Formula; Symmetry; System; Method; Remark; Result; measured
hexagonal Ba2Mn2P2O; P63/mmc; -; r2SCAN+rVV10 with the gap of HSE06, with independent particles; -; "k_film(365 nm) 1.53; n (film, λ = 365 nm) 3.10"; -
orthorhombic SrZnSb2; Pnma; -; r2SCAN, with independent particles; -; "k_film(365 nm) 2.65; n (film, λ = 365 nm) 3.00"; -
tetragonal Pr5GeSi2; I4/mcm; -; r2SCAN meta-GGA; -; "elastic shear modulus 31 GPa; Young's modulus (Y) 80 GPa"; -
TiMo3; Immm; (103) surface; r2SCAN meta-GGA; -; specific surface energy 3.06 J m⁻²; -
Hf3ZrO; C2/m; -; isotropic Eliashberg theory in r2SCAN; -; isotropic Eliashberg T_c 0.0 K; -
GdZnGa; P63/mmc; -; r2SCAN meta-GGA; -; "site magnetic moment (max.) 7.20 μ_B; magnetization 1.41 T; absolute spin polarisation at the Fermi level 2 %; energy by which FM order is favored over the best competing order 11 meV per magnetic atom"; -
α-copper(II) orthovanadate; -; temperature: 300; Boltzmann equation in the hybrid HSE06; without scattering by spins; "direction-averaged lattice thermal conductivity κ_lat at room temperature from the HSE06 phonon BTE 6.57 W/mK; HSE06-BTE phonon thermal conductivity at room temperature, minimised over all directions 2.10 W/mK; κ_ph anisotropy ratio (max/min, 300 K, HSE06-BTE) 5.26"; -
rhombohedral ScNbNi2Sn2; R3m; -; derived from AMSET without the carriers' screening of phonons (r2SCAN's bands fitted to HSE06's, with spin-orbit coupling), and from the phonons' Boltzmann equation (r2SCAN); -; peak p-type ZT at 600 K with the lattice thermal conductivity scaled from 300 K 0.414; -
stannite Cu2ZnSiTe4; -; -; HSE06, with r2SCAN's spin-orbit correction; -; calculated bandgap of the photodiode absorber 0.95 eV; -
ThMnAl; Imma; -; r2SCAN+rVV10; -; "plasma frequency along the a axis 3.24 eV; plasma energy along the b direction 3.76 eV; ħω_p,c 4.00 eV; maximum directional plasma frequency ω_p,max 4.00 eV; ω_p↑² − ω_p↓² (↑ majority spin, ↓ minority spin) 0 eV²"; -
monoclinic InGa2Sb3; Cc; -; r2SCAN+rVV10; -; largest principal value of the r2SCAN BTE lattice thermal conductivity tensor at room temperature 14.14 W/mK; -
orthorhombic Na2Zn2Si2O7; Ama2; -; Boltzmann equation in r2SCAN; -; "ratio of coherence conductivity κ_c to total lattice thermal conductivity κ_L at room temperature (BTE with the r2SCAN functional) 13.97 %; lattice thermal conductivity anisotropy κ_max/κ_min at room temperature (r2SCAN) 1.37; lattice thermal conductivity along the least conductive direction at room temperature (r2SCAN) 2.17 W/mK; mean relative phonon linewidth at room temperature (r2SCAN) 2.9 %; r2SCAN BTE lattice thermal conductivity at room temperature, averaged over x, y and z 2.59 W/mK"; -
Sc2Ti2O7; C2/m; -; r2SCAN meta-GGA; without LO-TO splitting; highest optical phonon frequency at Γ 886 1/cm; -
monoclinic sodium triniobate; P21/c; -; r2SCAN meta-GGA; -; largest principal value of the r2SCAN BTE lattice thermal conductivity tensor at room temperature 4.09 W/mK; -
triclinic ordered Ga0.5Al1.5O3; P-1; -; HSE06 hybrid DFT; -; calculated VBM–CBM gap 5.77 eV; Ga0.5Al1.5O3 (alloy, R-3c): band gap = 7.88 eV (film, XPS energy-loss onset)
orthorhombic C6O3N6; P212121; (021) slab; r2SCAN+rVV10; perhaps lowered by a distortion; specific surface energy 0.09 J m⁻²; -